Simulation summary

According to PBEsol, Pb2ZrTiO6 (P4mm) has an E_form of -2.49 eV/atom.
At the revPBE level, TiO2 (P3121) (remark: doubtful: it includes the strain energy of another functional's geometry) shows an E_form of -2.94 eV/atom. Experimentally, TiO2 (phase not stated) has a formation enthalpy of -944.7 kJ/mol (298 K).
According to PET-OMAD-S (machine-learned potential), InLiSe (P4/mmm) has an E_form of -0.48 eV/atom.
According to r2SCAN, MnS2 (Fd-3m) (remark: doubtful: it includes the strain energy of another functional's geometry) has an E_form of -0.81 eV/atom. When MnS2 (Pa-3) is measured, the formation enthalpy is -223.9 kJ/mol (298 K).
At the revPBE+D3 level, GaAlP2 (Cm) (remark: doubtful: it includes the strain energy of another functional's geometry) shows an E_form of -0.56 eV/atom.
At the MACE-MPA-0 (machine-learned potential) level, Ba4SnZr5O15 (Cmmm) shows an E_form of -3.19 eV/atom.
At the LDA level, YInO3 (R32) shows an E_form of -2.91 eV/atom.
At the LDA level, Pb2GeSn (P-4m2) shows an E_form of 0.23 eV/atom.
According to PBE+D3(BJ), TlGaSeTe (P3m1) has an E_form of -0.20 eV/atom.
According to LDA, Ag3Sn (Fm-3m) has an E_form of 0.00 eV/atom. Measurements on Ag3Sn (Pmmn) find a formation enthalpy of -18.8 kJ/mol (extrapolated from measurements at 327 to 427 K, at 298 K, by electromotive force measurements).
According to LDA, WVSe4 (P-6m2) (remark: doubtful: it includes the strain energy of another functional's geometry) has an E_form of -0.66 eV/atom.
At the LDA level, SnCSi6 (R3m) shows an E_form of 0.28 eV/atom.
According to PET-OMat-S (machine-learned potential), LiRh4Au2Cd (Pmmm) has an E_form of 0.12 eV/atom.
According to PBEsol, Cd4Sb2Se (P-6m2) has an E_form of -0.02 eV/atom.
At the PBEsol level, In6PSb5 (Pm) shows an E_form of -0.07 eV/atom.
According to PBEsol, Cd2BeS2Se (P3m1) has an E_form of -0.60 eV/atom.